First-principles data

LAK predicts that iron trigallide in P4$_2$/mnm (+2.4% biaxial strain in the (001) plane) has a hole mass (harmonic mean over directions) of 0.798 m_e.
TPSS gives rhombohedral Ge1 Mg1 O6 Ti2 in R3, No. 146 a hole mass (harmonic mean over directions) of 6.088 m_e.
PBEsol predicts that ordered Mg$_{0.5}$Zn$_{0.5}$O in Pm (+2% biaxial strain in the (010) plane) has a hole mass (harmonic mean over directions) of 0.869 m_e, an energy relative to the unstrained cell of 5.112 meV/atom and a mean in-plane stress, positive in tension of 3.699 GPa.
BLYP+D3 predicts that argutite (germania) (at 8 GPa) has a hole mass (harmonic mean over directions) of 1.341 m_e, an elastic constant C11 of 187.7 GPa, an elastic constant C12 of 302.2 GPa, an elastic constant C13 of 165.1 GPa and an elastic constant C33 of 507.8 GPa. In the lab, GeO2 (P42/mnm) at ambient pressure shows a C11 of 337.2 GPa (single crystal, ultrasonics). In the lab, GeO2 (rutile structure, P42/mnm) at ambient pressure shows a C12 of 188.2 GPa (298 K), a C13 of 187.4 GPa (298 K) and a C33 of 599.4 GPa (298 K).
SCAN predicts that PtZrS$_4$ in C2/m (+1.6% uniaxial strain along [001], other dimensions held) has a hole mass (harmonic mean over directions) of 0.827 m_e.
PBE predicts that ordered BaZr$_{0.5}$Ti$_{0.5}$O$_3$ in Amm2 (remark: doubtful) has a hole mass (harmonic mean over directions) of 1.354 m_e.
PBE gives W2MoO9 in P-3m1 (remark: doubtful: the gap is so narrow that the bands may be inverted) a hole mass (harmonic mean over directions) of 1.683 m_e.
PBEsol predicts that barium nitridoborate in P2$_1$2$_1$2$_1$ (remark: doubtful) has a hole mass (harmonic mean over directions) of 3.969 m_e.
PBEsol gives ordered In$_{0.25}$Sc$_{0.75}$N in I4/mmm a hole mass (harmonic mean over directions) of 0.496 m_e.
PW91 gives AlGa$_2$P$_2$As in P3m1 a hole mass (harmonic mean over directions) of 0.173 m_e.
WC predicts that ilmenite magnesium metastannate has a hole mass (harmonic mean over directions) of 1.830 m_e.
PBEsol predicts that HfZrO4 in P-4m2 (+3% uniaxial strain along [110], other dimensions held) (remark: doubtful) has a hole mass (harmonic mean over directions) of 1.444 m_e.
PBE gives HfGeSiO6 in P2 (remark: doubtful) a hole mass (harmonic mean over directions) of 2.644 m_e.
PBEsol gives Al$_2$GaAs$_3$ in P3m1 a hole mass (harmonic mean over directions) of 0.185 m_e.
r2SCAN+SOC gives scandia in Pna2$_1$ a hole mass (harmonic mean over directions) of 2.489 m_e.
PBEsol+D3(BJ) predicts that Na$_6$AsPS$_4$Se$_4$ in P1 has a hole mass (harmonic mean over directions) of 0.836 m_e.